Experiment gives Sc2MgS4 (Fd-3m) a band gap of 3.0 eV (powder, 300 K, optical).
Q: What does r2SCAN+rVV10 give for Sc2MgS4 (space group P2/m)?
A: The theoretical band-gap energy is 1.36 eV.